Simulation summary

CuScTe<sub>2</sub> (No. 122) by r2SCAN+SOC → energy of formation -0.75 eV/atom
HfPt<sub>3</sub> (No. 221), on the lattice of VPt3 by optB88-vdW → density of states within about 0.2 eV of the Fermi level 0.090 states/eV per atom
Ga4Al2As5P (Cm) by HISS → computed band gap 2.18 eV
NS (P21/c) by PET-OMat-S+D3(BJ) (machine-learned potential) (remark: doubtful: a label or description may not fit the structure that was computed) → lowest optical phonon at the zone centre (negative if imaginary) 95.14 cm⁻¹
Ba2Sc2P2C (I4/mmm) by PBEsol (remark: without LO-TO splitting) → top optical phonon 446 cm-1
pseudocubic Si3P4 (P-43m) by PBEsol → volume 18.2 Å³/atom
KRhSe<sub>2</sub> (No. 160) by PBEsol+SOC → mean electron mass 0.31 m_e
boron sulfide (No. 36) by LDA → volume 13.6 Å³/atom; vs expt.: B2S3 (P21/c): volume 20.04 Å³/atom (diffraction)
Ag<sub>3</sub>ZrF<sub>7</sub> (No. 8), on the lattice of Ag3TiF7 by PBE0 → computed smallest direct gap 4.131 eV
Al<sub>3</sub>GaSi<sub>2</sub>O<sub>10</sub> (No. 34) by r2SCAN → highest zone-centre vibration of the computed cell 1094 cm⁻¹, energy of mixing from Al2SiO5 and Ga2SiO5 in the Pnnm structure 1.660 meV/atom
ordered TaAs<sub>1.25</sub>P<sub>0.75</sub> (No. 1) by r2SCAN → energy of formation -0.61 eV/atom
Ti4ZnPt (Cmmm) by r2SCAN → density 7.851 g/cm³, mean distance to the nearest neighbour 2.731 Å, mean distance from Pt to its 8 nearest neighbours 2.732 Å, mean distance from Zn to its 8 nearest neighbours 2.732 Å
In2Ga2P3Bi (R3m) by PBEsol (remark: without LO-TO splitting) → top optical phonon 348 cm-1
Be<sub>2</sub>Nb (No. 191) by PET-MAD-S 1.6 (machine-learned potential) → lowest optical phonon at the zone centre (negative if imaginary) 436.2 cm⁻¹
LuScSe<sub>2</sub>BrCl (No. 25) by SevenNet-l3i5+D3(BJ) (machine-learned potential) → shear modulus (Hill average) 15.17 GPa, Young's modulus (Hill average) 38.91 GPa, Poisson's ratio (Hill average) 0.283
InB<sub>3</sub>P<sub>4</sub> (No. 160), at 10 GPa by HSE12 → volume 13.2 Å³/atom
KHSe (No. 160) by PBEsol (remark: without LO-TO splitting) → top optical phonon 2255 cm-1
Sb<sub>4</sub>O<sub>4</sub>TeS (No. 65) by LDA → energy of formation -1.09 eV/atom
lithium fluoride, -0.8% biaxial strain in the (110) plane by r2SCAN → volume 7.8 Å³/atom; vs expt.: unstrained LiF (Fm-3m): volume 8.17 Å³/atom (diffraction)
LaY<sub>3</sub>Ag<sub>4</sub>Te<sub>8</sub> (No. 1) by PBEsol → volume 29.0 Å³/atom
ordered Al<sub>0.5</sub>In<sub>0.5</sub>O (No. 107), +2% uniaxial strain along [110], other dimensions held by r2SCAN+D4 → static permittivity 9.5
Hg<sub>6</sub>S<sub>2</sub>Te<sub>3</sub>Se (No. 8) by PBEsol → density 7.878 g/cm³, lattice constant b 4.416 Å, β of the conventional cell 109.2 °, mean distance from the Hg site to its 4 nearest neighbours 2.707 Å
KHg2AlS4 (I222) by PBEsol → elastic Debye temperature 178.7 K
NaCuC<sub>2</sub> (No. 123), +1% biaxial strain in the (110) plane by r2SCAN (remark: doubtful) → mean electronic relative permittivity 4.440, long-wavelength refractive index (mean over directions) 2.107
HfZrPtS6 (P3m1) by r2SCAN+D3(BJ) → volume 21.2 Å³/atom
MgTiPd2 (Fm-3m), on the lattice of MgHfPd2 by r2SCAN → lowest optical phonon at the zone centre (negative if imaginary) 71.09 cm⁻¹
PtAu2 (C2/m), +2.4% uniaxial strain along [100] by HSE06 → density of states within about 0.2 eV of the Fermi level 0.338 states/eV per atom, uniaxial stress, positive in tension 1.364 GPa
Sc<sub>3</sub>SbTe<sub>2</sub> (No. 71) by PET-OMAD-S (machine-learned potential) → shear modulus (Hill average) 37.25 GPa, Young's modulus (Hill average) 94.82 GPa, Poisson's ratio (Hill average) 0.273, longitudinal speed of sound in a polycrystal 4.529 km/s, transverse speed of sound in a polycrystal 2.533 km/s, elastic Debye temperature 289.4 K
Ga<sub>4</sub>PAs<sub>2</sub>Sb (No. 82) by PBEsol → lowest optical phonon at the zone centre (negative if imaginary) 70.06 cm⁻¹
MnRhPtZn (No. 216) by HSE06 (remark: without LO-TO splitting) → top optical phonon 235 cm-1
ZrGe<sub>2</sub>O<sub>6</sub> (No. 162) by r2SCAN (remark: without LO-TO splitting) → top optical phonon 768 cm-1
NiCu (No. 221) by HISS (remark: without LO-TO splitting) → top optical phonon 265 cm-1